Computed values

Formula & Symmetry & System & Functional & Remark & Result & observed \\
\hline
HfNb4Mo & Amm2, no. 38 & - & PBEsol & - & bulk modulus 174 GPa & - \\
Ba3SrTa2O9 & P-3m1, no. 164 & - & r2SCAN & - & lowest optical phonon at the zone centre (negative if imaginary) -89.28 cm⁻¹; mean electronic relative permittivity 4.096; long-wavelength refractive index (mean over directions) 2.024; birefringence (extraordinary less ordinary index) -0.055 & - \\
La2MnO2 & I4/mmm & - & PBEsol & not the ground state & transverse speed of sound in a polycrystal 1.905 km/s; elastic Debye temperature 227.5 K & - \\
MgCdZnO3 & P3m1, no. 156 & - & TASK & doubtful & hole mass (harmonic mean over directions) 1.029 m_e & - \\
ZrPd3 & I4/mmm & - & PET-OMAD-S (machine-learned potential) & - & elastic constant C44 93.11 GPa; Poisson's ratio (Hill average) 0.316; longitudinal speed of sound in a polycrystal 4.987 km/s; transverse speed of sound in a polycrystal 2.589 km/s; elastic Debye temperature 344.2 K & - \\
Ta3VWCr & Imm2 & - & SevenNet-0 (machine-learned potential) & - & volume 16 Å³/atom & - \\
Ca2AuAs & Fm-3m, no. 225 & - & r²SCAN+D3(BJ) & - & calculated band gap 0.4 eV & - \\
CdZn2S2Se & C222 & - & TASK & - & calculated smallest direct gap 2.281 eV & - \\
In3Al2Sb3As2 & R3m, no. 160 & - & r²SCAN+D3(BJ) & - & energy of formation -0.3 eV/atom & - \\
BaPtO3 & Cmcm, no. 63 & - & PBEsol & - & bulk modulus 156 GPa & - \\
NaAg3HfS4 & P-43m & - & PBEsol & - & volume 24 Å³/atom & - \\
MgScNi & I4mm & - & r²SCAN+rVV10 & - & volume 18 Å³/atom & - \\
MgHg6Te7 & R3m, no. 160 & - & LDA & - & energy of formation -0.2 eV/atom & - \\
SrAgPt2Sn & I-4m2, no. 119 & - & GAM & without LO-TO splitting & top optical phonon 129 cm-1 & - \\
HgF2 & Fm-3m, no. 225 & - & r2SCAN & - & volume 14 Å³/atom & volume = 14.17 Å³/atom (diffraction) \\
Zn5STe4 & Imm2, no. 44 & - & r2SCAN & - & mean electron mass 0.14 m_e & - \\
SrCa4CdS6 & C2/m, no. 12 & at the lattice parameters of SrCa4CdSe6 & r2SCAN & without LO-TO splitting & top optical phonon 237 cm-1 & - \\
ScVO2Br2 & Pmm2, no. 25 & - & r²SCAN+D3(BJ) & - & volume 19 Å³/atom & - \\
In2Ga2S3Se & P3m1, no. 156 & - & rVV10 & - & volume 26 Å³/atom & - \\
Y2InAl & Amm2, no. 38 & at the lattice parameters of Y2InSn & optB88-vdW & doubtful & mean Fermi velocity 2.616 10⁵ m/s & - \\
chalcopyrite ZnGeAs2 & I-42d, no. 122 & - & r2SCAN & - & lattice constant a 5.673 Å; lattice constant c 11.20 Å; density 5.304 g/cm³; mean distance to the nearest neighbour 2.444 Å; shortest distance from Zn to another atom 2.449 Å & a = 5.671, c = 11.153 Å (chalcopyrite, 298 K), density = 5.29 g/cm³ (298 K, pycnometry) \\
SrAlF6 & Fm-3m, no. 225 & - & HSE06 & - & lowest optical phonon at the zone centre (negative if imaginary) 38.13 cm⁻¹ & - \\
RbNaTeBr4Cl2 & C2, no. 5 & - & HSE06 & - & mean distance from the Rb site to its 6 nearest neighbours 3.468 Å & - \\
Lu2N & R-3m, no. 166 & - & rVV10 & without LO-TO splitting & top optical phonon 381 cm-1 & - \\